Simulation summary

At the r2SCAN meta-GGA level, Co₅Pt₄ (I4/mmm) shows a volume per atom of 13.0 Å³/atom.
According to r²SCAN+U, AlMoO₄ (Cmmm) has a volume per atom of 10.0 Å³/atom.
At the HSE06 hybrid DFT level, Ag₇NbS₆ (Pc) shows a volume per atom of 22.1 Å³/atom. Experimentally, it has a volume of 20.50 Å³/atom (diffraction).
According to r2SCAN meta-GGA, Sn2Ge (P42/ncm) has a volume per atom of 31.9 Å³/atom.